SevenNet-0 (machine-learned potential) predicts that rhombohedral Ni4 Pt1 Si10 in R-3m has an atomic volume of 13.9 Å³/atom.
GGA-PBEsol gives tetragonal Pd2 Ti1 Zn1 in P4/mmm (+2% biaxial strain in the (001) plane) an atomic volume of 14.9 Å³/atom.
PET-OMat-S (machine-learned potential) gives hexagonal Al2 Ru3 in P-6m2 an atomic volume of 15.7 Å³/atom.
GGA-PBEsol predicts that rhombohedral ordered Sc₀.₅Ga₀.₅N in R-3m has an atomic volume of 10.4 Å³/atom.
PET-OMat-S (machine-learned potential) predicts that LiNa2H6 in P-62m has an atomic volume of 10.0 Å³/atom.
GFN1-xTB (tight binding) predicts that W3MoS4Se4 in Pm (+0.75% uniaxial strain along [010]) has an atomic volume of 18.1 Å³/atom.
GGA-PBEsol predicts that MgZnO2 in I41/amd (+1% uniaxial strain along [100]) has an atomic volume of 9.6 Å³/atom.
GGA-PBEsol predicts that orthorhombic ordered PbCdSe₀.₅Te₁.₅ in Pmmm has an atomic volume of 29.0 Å³/atom.
LDA predicts that monoclinic ordered Ga₁.₅Al₀.₅O₃ in Cm (-1.5% biaxial strain in the (001) plane) has an atomic volume of 9.8 Å³/atom.
GGA-PBEsol gives CsCl-type LiAu in Pm-3m (+2% biaxial strain in the (111) plane) an atomic volume of 14.7 Å³/atom.
TPSS predicts that alpha-W has an atomic volume of 16.0 Å³/atom. Experiment gives it a volume of 15.85 Å³/atom (298 K, diffraction).
r²SCAN gives tetragonal Cu1 Ge1 O2 in P4/nmm (at 2.5 GPa) an atomic volume of 13.6 Å³/atom.